DFT results

* RuCu3Al8 (C222, orthorhombic): DFT-PBE density of states within about 0.4 eV of the Fermi level 0.396 states/eV per atom
* Bi2Sb2Se3Te3 (Cm, monoclinic): r2SCAN+D4 (remark: doubtful: it includes the strain energy of another functional's geometry) formation energy -0.2 eV per atom
* Ti3CN2 (I4/mmm, tetragonal): WC density of states within about 0.2 eV of the Fermi level 0.344 states/eV per atom
* GaAlO3 (R-3, rhombohedral): HSE06@PBE theoretical band gap 5.9 eV [experimental value: GaAlO3 (alloy, R-3c): band gap 6.45 eV (film, XPS energy-loss onset)]
* ZrGeO4 (Pmn2_1, orthorhombic), +3% (100) biaxial strain, out-of-plane dimension fixed: DFT-r2SCAN mean electron effective mass 0.38 electron masses
* Ti2PdNiSi4 (Pm, monoclinic): AM05 density of states within about 0.2 eV of the Fermi level 0.455 states/eV per atom
* Co3Pd3In2Bi2 (Pmm2, orthorhombic), (010) in-plane biaxial strain of +1%: DFT-PBEsol theoretical band gap 0.0 eV
* Hf3Ni2Si3 (Cmcm), +1.6% biaxial strain in the (010) plane: DFT-PBEsol density of states within about 0.4 eV of the Fermi level 0.542 states/eV per atom, energy relative to the unstrained cell 6.694 meV/atom, mean in-plane stress, positive in tension 4.446 GPa
* rock-salt CdS (Fm-3m, cubic), at 3 GPa: PW91 (remark: doubtful: it includes the strain energy of another functional's geometry) enthalpy relative to the wurtzite structure 21.46 meV/atom
* Ba2LaNbSe6 (C2/m): DFT-PBE hole mass (harmonic mean over directions) 1.219 m_e
* SrCa2F6 (P-3m1, trigonal), (0001) in-plane biaxial strain of -1.2%: DFT-r2SCAN mean electronic relative permittivity 2.200
* CoBr2, 2D sheet, uniaxially strained by +2.4% along a shortest lattice vector: DFT-HSE06 net magnetic moment 1.0 μB per atom